| compound | space group | case | functional | remark | result | lab value |
|---|---|---|---|---|---|---|
| Ga2SeS | P-3m1 | - | rev-vdW-DF2 | without LO-TO splitting | highest-frequency Γ mode without LO–TO splitting 329 cm⁻¹ | GaSe0.5S0.5 (alloy, layered hexagonal, P63/mmc): highest zone-centre phonon 340 cm⁻¹ (Raman spectroscopy) |
| Zr4N3 (zirconium nitride) | R3m, no. 160 | (0001)-plane biaxial strain: +1.6% | GGA-PBEsol | - | mean atomic volume 13.8 Å³ per atom | - |
| C17H15NO4 | P1, no. 1 | - | r2SCAN+D3(BJ) | - | mean atomic volume 9.3 Å³ per atom | volume 10.02 Å³/atom (293 K, diffraction) |
| CaAl2Sb2 | R-3m | - | GGA-PBEsol | - | mean atomic volume 28.0 Å³ per atom | - |
| titanyl fluoride (TiOF2) | P4/mmm, no. 123 | - | HSE | doubtful: it includes the strain energy of another functional's geometry | ΔHf -3.38 eV atom⁻¹ | - |
| CaK2Se2 (calcium potassium selenide) | P-3m1, no. 164 | (10-10)-plane biaxial strain: -0.8% | DFT-LDA | - | electron effective mass m* 0.24 m₀ | - |
| C20H16Br4FeS8Se8 | P-1, no. 2 | - | rVV10 | - | mean atomic volume 15.6 Å³ per atom | - |
| Si6H16O4P2 | P-1, no. 2 | - | r2SCAN+D3(BJ) | - | theoretical min. direct gap 4.030 eV | - |
| intermetallic CoNi5 | Cmmm, no. 65 | - | EAM (force field) | - | lowest q = 0 optical phonon frequency ν_opt (minus sign if imaginary) 185.9 cm⁻¹ | - |
| CaAuAs | P-6m2 | -2.4% uniaxial strain along [1-100] | MS-PBEl | - | DOS near EF (about ±0.2 eV) 0.263 states/eV per atom; average Fermi velocity 4.818 10⁵ m/s; strain energy 4.457 meV atom⁻¹; tension-positive uniaxial stress -2.682 GPa | - |
| NaIBr | Cm, no. 8 | - | HISS | - | theoretical band gap Eg 1.96 eV | - |
| AuNiS2 | C2/c | - | GGA-PBEsol | - | ΔHf -0.26 eV atom⁻¹ | - |